Computed values

crystal & space group & functional & cell volume per atom [Å³/atom] & lab value \\
\hline
MgZnY & P-62m & PET-OMAD-S (machine-learned potential) & 22.9 & - \\
Bi2Se3 & R-3c & optPBE-vdW & 32.5 & Bi2Se3 (R-3m): volume 28.38 Å³/atom (diffraction) \\